Formula	Symmetry	System	Theory	Remark	Result	measured
ZrTaNb2N4	P4mm	-	DFT-PBEsol	-	stiffness matrix element C33 570.8 GPa; stiffness matrix element C44 97.12 GPa; Poisson's ratio (Hill) 0.295; longitudinal sound velocity v_l (polycrystalline) 7.262 km/s; polycrystalline transverse sound velocity 3.919 km/s; θ_D from elastic constants 589.2 K	-
InGaAl4P6	P3m1	-	PET-MAD-S 1.6 (machine-learned potential)	-	bulk elastic modulus 78 GPa	-
La3YAl8	P3m1	-	DFT-PBEsol	-	lowest optical-branch frequency at the BZ center (negative for an imaginary mode) 90.44 1/cm; phonon-induced electrical resistivity parallel to the basal plane at room temperature 68.97 micro-ohm cm; e-ph resistivity at room temperature (I ∥ c) 60.41 micro-ohm cm; e-ph coupling constant 0.658; electronic mean free path at room temperature 2.993 nm	-
MgSnN2	R3m	-	DFT-HSE06	-	calculated electronic band gap 0.72 eV	MgSnN2 (alloy, Fm-3m): band gap = 2.3 eV
TiAuAl	F-43m	-	PET-MAD-S 1.6 (machine-learned potential)	-	E_f -0.45 eV per atom	-
SrYAl3Ga	R3m	-	DFT-HSE06	-	bulk elastic modulus 64 GPa	-
MgSiO3 post-perovskite	-	-	DFT-r2SCAN	without LO-TO splitting	highest phonon wavenumber at q = 0 (without LO–TO splitting) 831 1/cm	MgSiO3 (R-3): highest zone-centre phonon = 802 cm⁻¹ (powder, 293 K, Raman spectroscopy)
Ca2Cu3	Immm	-	DFT-HSE06	doubtful: it includes the strain energy of another functional's geometry	E_f -0.09 eV per atom	-
YScIn2N4	R3m	-3% [0001] uniaxial strain	DFT-HSE06	-	calculated electronic band gap 2.32 eV	-
AgNi3AuSn	R3m	-	DFT-r2SCAN	doubtful: the cell and its end members may not have kept one structure	ΔH_mix relative to AgNi4Sn (F-43m) and AgAu4Sn (F-43m) 43.69 meV/atom	-
HfZrNbTe6	P3m1	-	rVV10	without LO-TO splitting	highest phonon wavenumber at q = 0 (without LO–TO splitting) 222 1/cm	-
CaPdCuGe2	I-4m2	-	DFT-r2SCAN	-	cell parameter a 4.222 Å; c 10.14 Å; mass density 6.527 g/cm^3; avg. NN distance r_NN 2.626 Å	-
Fe3As2	P-3m1	-	SevenNet-0 (machine-learned potential)	-	bulk elastic modulus 109 GPa	-
KClF6	R-3	+0.75% [11-20] uniaxial strain	HISS	-	calculated electronic band gap 4.90 eV	-
ZrPtNi4	F-43m	at a pressure of 7.5 GPa	rSCAN	-	D(E) averaged from about 0.2 eV below to about 0.2 eV above E_F 0.910 states/eV per atom	-
ZrTiSe2S4	Pm	-	GFN1-xTB (tight binding)	doubtful: it relaxed to a cell whose proportions differ from the given one's by over 8%	calculated electronic band gap 0.32 eV	-
rhombohedral graphite (C)	R-3m	(0001) plane strained biaxially by -0.8%	rev-vdW-DF2	without LO-TO splitting	highest phonon wavenumber at q = 0 (without LO–TO splitting) 1603 1/cm	unstrained C (diamond, Fd-3m): highest zone-centre phonon = 1332 cm⁻¹ (single crystal, T2g, Raman)
Hf2Sn2O	P-3m1	-	DFT-HSE06	-	V/N 19.9 A^3/atom	-
Ti2TaAl5	Pmmm	-	DFT-r2SCAN	-	θ_D from elastic constants 538.6 K	-
Zr4PdAu	Cmmm	-	AM05	-	D(E) averaged from about 0.2 eV below to about 0.2 eV above E_F 0.632 states/eV per atom	-
LiIn3Mn4Sn4	I4mm	-	rev-vdW-DF2	-	net magnetization 1.09 μB/atom	-
CdZrAg	P6_3/mmc	-	DFT-HSE06	-	E_f -0.09 eV per atom	-
Ba2LuAsO6	Fm-3m	-	SevenNet-l3i5+D3(BJ) (machine-learned potential)	without LO-TO splitting	highest phonon wavenumber at q = 0 (without LO–TO splitting) 721 1/cm	-
TiGeO4	Cmmm	-1.5% [001] uniaxial strain	DFT-PBEsol	-	strain-induced change in total energy 3.108 meV/atom; uniaxial stress (tension positive) -6.526 GPa	-